Calculated properties

[SevenNet-l3i5 (machine-learned potential)] SnO (space group F-43m) (remark: doubtful: it includes the strain energy of another functional's geometry): enthalpy of formation = -0.81 eV per atom; vs observed: SnO (P4/nmm): formation enthalpy -286 kJ/mol (298 K)
[WC] GeHfO₃ (space group Amm2), at 9 gigapascals: computed band gap Eg = 2.38 eV
[PBEsol] AuPSSe (space group R3m), at 3 gigapascals: a = 3.518 Å, lattice constant c = 22.32 Å, calculated density = 7.059 g/cm³, avg. NN distance rNN = 2.334 Å, ⟨d⟩ from the P site to its 6 NNs = 2.463 Å
[PBE] rutile niobium(IV) oxide: DOS within ~0.2 eV of EF = 0.538 states/eV per atom
[PBE] MnFeAs (space group P-62m), (10-10)-plane biaxial strain: +0.75%: maximum atom-resolved spin moment = 3.085 μB, strain energy per atom = 1.142 meV/atom, half-trace of the in-plane stress tensor (compression negative) = 1.823 GPa; vs observed: unstrained MnFeAs (tetragonal, P4/nmm): ordered moment 3.6 μB (for Mn, 290 K)
[PBE] Pb₃Zr₂TiO₉ (space group Amm2): largest Zr–ligand distance in the first coordination shell = 2.285 Å
[PET-OMat-S (machine-learned potential)] Pb₈SnSiGe₂ (space group I4/mmm) (remark: without LO-TO splitting): top zone-centre optical mode = 129 cm-1
[PBEsol] CdMgSSe (space group P3m1), (11-20)-plane biaxial strain: +0.5%: orientationally averaged effective hole mass (harmonic average) = 0.403 m₀, strain energy per atom = 0.274 meV/atom, half-trace of the in-plane stress tensor (compression negative) = 0.363 GPa
[r²SCAN+rVV10] TiS₂ (titanium disulphide) (space group P-3m1): V/N = 19.2 A^3/atom; vs observed: volume 19.14 Å³/atom (diffraction)
[SevenNet-l3i5 (machine-learned potential)] MgZnSn₂O₆ (space group R3): GH = 56.51 GPa, VRH Young's modulus = 149.6 GPa, elastic constant C11 = 264.7 GPa, elastic constant C12 = 122.9 GPa, elastic constant C13 = 79.14 GPa, elastic constant C33 = 202.5 GPa
[r²SCAN+rVV10] Ge4SSe3 (space group P-1): V/N = 22.9 A^3/atom
[PBE+D3(BJ)] Sb₂Te₃ (diantimony tritelluride) (space group Pnma): GH = 11.62 GPa, VRH Young's modulus = 30.66 GPa, Poisson's ratio νH in the Hill approximation = 0.319; vs observed: Sb2Te3 (R-3m): shear modulus 18 GPa (polycrystal, 300 K, resonant ultrasound), Young's modulus 45 GPa (polycrystal, 300 K, resonant ultrasound)
[PET-MAD-S 1.6 (machine-learned potential)] Ge₅SiN₈ (space group R-3m): enthalpy of formation = -0.25 eV per atom
[WC] B1 carborundum (remark: doubtful: it includes the strain energy of another functional's geometry): total energy with respect to the P3m1 structure = 690.1 meV/atom
[PBEsol] ilmenite-type lithium metaniobate, (0001)-plane biaxial strain: -2.25%: V/N = 10.6 A^3/atom; vs observed: unstrained LiNbO3 (R-3): volume 11.26 Å³/atom (diffraction)
[PBEsol] Hf2N (space group P42/mnm), at 8 GPa: V/N = 14.5 A^3/atom
[PET-OMAD-S (machine-learned potential)] ScBiO₂Te (space group I4mm), -3% equibiaxial strain in (110), other strain components zero (remark: without LO-TO splitting): top zone-centre optical mode = 514 cm-1
[PBEsol] Cu₂TiPd (space group P4/mmm): magnetic moment = 0.28 μB per atom
[PET-MAD-S 1.6 (machine-learned potential)] SnGe₅ (space group C2/m): V/N = 24.9 A^3/atom
[PBE+D3] GaAl3N4 (space group Cm), +1% biaxial strain in the (001) plane, other dimensions held: effective mass of electrons = 0.30 m₀
[HSE06] rhombohedral BaTiO3 (space group R3m), +1.6% biaxial strain in the (10-10) plane: computed band gap Eg = 4.05 eV; vs observed: BaTiO3 (P4mm): band gap 3.3 eV (n-type)
[PET-OMat-S (machine-learned potential)] GaAlPSb (space group Pmm2): θD from the mean sound velocity = 331.0 K
[PBEsol] Tl (space group Im-3m): a = 3.851 Å, calculated density = 11.88 g/cm³, avg. NN distance rNN = 3.335 Å; vs observed: a = 3.879 Å (β, cI2, above 230 °C), density 11.54 g/cm³ (β)
[LDA] WMo (space group Cmme), +1.6% equibiaxial strain in (001), other strain components zero: DOS within ~0.2 eV of EF = 0.562 states/eV per atom, strain energy per atom = 17.31 meV/atom, half-trace of the in-plane stress tensor (compression negative) = 10.71 GPa